Computed values

Calculations on BaCa2Ag (P4/mmm) with HSE06 yield a lowest Γ-point phonon frequency excluding acoustic modes (imaginary reported as negative) of 41.67 cm⁻¹.
With PET-OMat-S (machine-learned potential), we obtain for Mn2FePd (Pmm2) (at 4 GPa) a lowest Γ-point phonon frequency excluding acoustic modes (imaginary reported as negative) of 126.7 cm⁻¹.
Calculations on Ti3NbZn2 (P4/mmm) with PBEsol yield a mean atomic volume of 15.6 Å³/atom.
With GW (G0W0 from PBEsol), we obtain for RbSi (P-62m) a calculated energy band gap of 2.44 eV.
With PBEsol, we obtain for CuInCl4 (I-4) (remark: doubtful) a mh* (harmonic average over directions) of 3.425 mₑ.
With GFN1-xTB (tight binding), we obtain for In6As5N (P31m) a mean atomic volume of 25.5 Å³/atom.
Calculations on InGa4BAs6 (P3m1) with PBEsol yield a G_VRH of 40.07 GPa, a polycrystalline Young's modulus (Hill) of 101.2 GPa, an elastic stiffness constant C11 of 123.9 GPa, an elastic stiffness constant C12 of 45.34 GPa, an elastic stiffness constant C13 of 36.43 GPa and an elastic stiffness constant C33 of 157.2 GPa.
With RPA@r²SCAN, we obtain for AlW3 (P4/mmm) an E_form of 0.17 eV atom⁻¹.
Calculations on Zn2OS (Cm) with r2SCAN yield a lowest Γ-point phonon frequency excluding acoustic modes (imaginary reported as negative) of 75.71 cm⁻¹.
Calculations on Ta2GaGe (R3m) with r²SCAN+rVV10 yield a near-Fermi-level density of states (DOS, window half-width ≈ 0.2 eV) of 0.564 states/eV per atom and a Fermi velocity averaged over the Fermi surface of 5.447 10⁵ m/s.
With HSE06+BSE, we obtain for ScAsO4 (P2/c) a ground-state direct-exciton binding energy of 0.662 eV, an optical gap (lowest bright exciton) of 4.552 eV and a n_BSE(589 nm) of 2.167.
Calculations on ordered YIn1.5Ga1.5Sb4 (P3m1) with HSE06 yield a calculated smallest direct gap of 0.234 eV.
Calculations on InSeI (C2/m) with GW (G0W0 from r²SCAN) yield a calculated energy band gap of 2.56 eV.
With PET-OMat-S (machine-learned potential), we obtain for V3Mo3Al2C4 (P-3m1) a G_VRH of 114.8 GPa, a polycrystalline Young's modulus (Hill) of 288.9 GPa, an elastic stiffness constant C11 of 335.4 GPa, an elastic stiffness constant C12 of 102.2 GPa, an elastic stiffness constant C13 of 146.7 GPa and an elastic stiffness constant C33 of 329.4 GPa.
With rVV10, we obtain for MnGa4 (Pnnm) (remark: not the ground state) a calculated energy band gap of 0.00 eV. In the lab, MnGa4 (Im-3m) shows a band gap of 0 eV (a metal, no gap).
Calculations on Hf2N2AtBr (C2/c) with LAK (remark: doubtful: it includes the strain energy of another functional's geometry) yield an alloy formation enthalpy from the Pmmn parent compounds HfNAt and HfNBr of -8.191 meV per atom.